First-principles data

MS2 gives rock-salt ScSe (space group Fm-3m) (+1.5% biaxial strain in the (110) plane) an atomic volume of 20.6 Å³ per atom. When unstrained ScSe (Fm-3m) is measured, the volume is 20.09 Å³/atom (diffraction). r²SCAN gives SnTi$_2$C (space group R3m) a crystal density of 6.304 g/cm3, a mean NN distance of 2.339 Å, a cell parameter a of 3.150 Å, a unit-cell parameter c of 20.83 Å and an average distance from the Sn site to its 13 nearest neighbors of 3.096 Å. Measurements on SnTi2C (211 MAX phase, P63/mmc) find a density of 6.36 g/cm³ (theoretical density from lattice parameters). GGA-PBEsol predicts that Hg$_4$Cd$_2$STe$_5$ (space group P3m1) (uniaxially strained by +1.5% along [1-100], zero transverse strain) has a total energy per atom referenced to zero strain of 1.382 meV atom⁻¹ and a tension-positive uniaxial stress of 0.920 GPa. r²SCAN gives RbSrMg4 (space group F-43m) (on the lattice of BaSrMg4) a mean NN distance of 3.426 Å and an average distance from the Rb site to its 16 nearest neighbors of 3.867 Å. GGA-PBEsol gives Al$_2$SrO$_4$ (space group Fd-3m) a lowest q = 0 optical phonon frequency ν$_{opt}$ (minus sign if imaginary) of 154.0 1/cm, a mean electronic dielectric constant ε$_∞$ of 3.555, a mean long-wavelength refractive index of 1.885 and a double refraction (n$_e$ − n$_o$) of 0.000. Experimentally, Al2SrO4 (P21) has a refractive index of 1.649 (at 589 nm, least principal value). WC predicts that PbSi$_3$ (space group P3m1) (lattice fixed to that of SnSi$_3$) has a DOS within ~0.2 eV of E$_F$ of 0.179 states/eV per atom and an average v$_F$ of 3.925 10⁵ m/s. DFT-LDA gives AgScS$_2$ (space group P3m1) a formation energy per atom of -1.33 eV atom⁻¹. r2SCAN+rVV10 predicts that Ga$_2$AlMn$_6$V$_3$ (space group Immm) (remark: doubtful: it includes the strain energy of another functional's geometry) has an energy relative to the composition-weighted average of VMn$_2$Ga and VMn$_2$Al in their Fm-3m forms of 0.497 meV atom⁻¹. SG4 predicts that AlInSe$_2$ (space group C2/c) has a lowest q = 0 optical phonon frequency ν$_{opt}$ (minus sign if imaginary) of -34.28 1/cm. GGA-PBEsol predicts that NiIrGe (space group P4/nmm) has a calculated VBM–CBM gap of 0.00 eV. HSE predicts that Co$_4$YMg (space group F-43m) has an atomic volume of 15.4 Å³ per atom. GGA-PBEsol gives Pd$_3$ScMg$_2$ (space group P4/mmm) a room-temperature resistivity of 8.1 μΩ-cm. GGA-PBEsol predicts that OsSi$_4$P$_4$ (space group P1) (remark: without LO-TO splitting) has a highest optical phonon frequency at Γ of 520 1/cm. GGA-PBEsol predicts that InGaAl4P2Sb4 (space group Cm) has an atomic volume of 26.7 Å³ per atom. PET-OMat-S (machine-learned potential) predicts that CuScSi (space group Cmcm) has an ω$_{max}$(Γ) of the simulation cell of 362.8 1/cm. r2SCAN+rVV10 predicts that ZnN6 (space group P21/c) (+1.5% biaxial strain in the (100) plane, other dimensions held) has a total energy per atom referenced to zero strain of 0.996 meV atom⁻¹ and an average in-plane stress (σ$_{xx}$ + σ$_{yy}$)/2 (tensile > 0) of 0.745 GPa.